First-principles data

With DFT-r2SCAN, we obtain for monoclinic ScB4Al3N8 (Pm, no. 6) a calculated band gap of 2.8 eV.

Calculations on monoclinic Sn2V2S7Se (Cm, no. 8) (in the ferromagnetic phase) with DFT-PBE yield a volume of 23 Å³/atom.

Calculations on cubic perovskite FeBaO3 with DFT (LDA) yield a volume of 11 Å³/atom. Experiment gives FeBaO3 (R3m) a volume of 13.08 Å³/atom (293 K, diffraction).

With DFT-PBE, we obtain for a sheet of MoSSe (+2% biaxial strain in its plane) a lowest optical phonon at the zone centre (negative if imaginary) of 196.6 cm⁻¹.

With DFT-PBE, we obtain for spinel Ga2MgO4 (P = 6 GPa) a volume of 11 Å³/atom.

Calculations on orthorhombic Sn2Cd3Mg3O8 (Pmm2, no. 25) (constrained to the Mg3Cd3Zn2O8 lattice) with DFT-r2SCAN yield a density of states within about 0.4 eV of the Fermi level of 0.156 states/eV per atom.

With MACE-MPA-0 (machine-learned potential), we obtain for trigonal Sn2CGe (P3m1, no. 156) a shear modulus (Hill average) of 23.89 GPa, a Young's modulus (Hill average) of 63.89 GPa, an elastic constant C11 of 90.95 GPa, an elastic constant C12 of 45.67 GPa, an elastic constant C13 of 50.47 GPa and an elastic constant C33 of 120.0 GPa.

Calculations on RhCoPt2 (P4/mmm) with DFT-PBE yield a formation energy of 0.0 eV/atom.

Calculations on a free-standing 2D crystal of SnCdS3 with PBE+D3 (remark: doubtful) yield a work function of 6.6 eV.

Calculations on AgBiSe2 (P4/mmm) with DFT-PBE yield a lattice constant a of 4.202 Å, a lattice constant c of 5.761 Å, a density of 7.751 g/cm³ and a mean distance to the nearest neighbour of 2.880 Å. In experiments on AgBiSe2 (P-3m1), the density is 7.95 g/cm³ (300 K, X-ray density).

With DFT-r2SCAN, we obtain for monoclinic Sn2VSr3O9 (C2/c, no. 15) a net magnetic moment of 0.1 μB/atom.

Calculations on monoclinic SnSi3O8 (P2/m, no. 10) (+0.75% uniaxial strain parallel to [001]) with DFT-PBEsol yield a lattice constant a of 4.294 Å, a lattice constant b of 2.812 Å, a lattice constant c of 8.841 Å, a density of 5.147 g/cm³, a mean distance to the nearest neighbour of 1.816 Å and a shortest distance from Sn to its first shell of neighbours of 1.991 Å.

With GFN1-xTB (tight binding), we obtain for α-Si3N4 a volume of 11 Å³/atom. When Si3N4 (P31c) is measured, the volume is 10.49 Å³/atom (diffraction).

With DFT-PBEsol, we obtain for monoclinic SnSiO4 (C2/m, no. 12) a formation energy of -2.0 eV/atom.

With HSE06@PBE, we obtain for a sheet of Sb2S3 a calculated band gap of 1.2 eV.

With r²SCAN+D3(BJ), we obtain for Mo4SSeTe6 (Pm) (-0.5% uniaxial strain along [010]) a longest distance from Mo to its first shell of neighbours of 2.722 Å and a mean transverse strain of 0.096 %.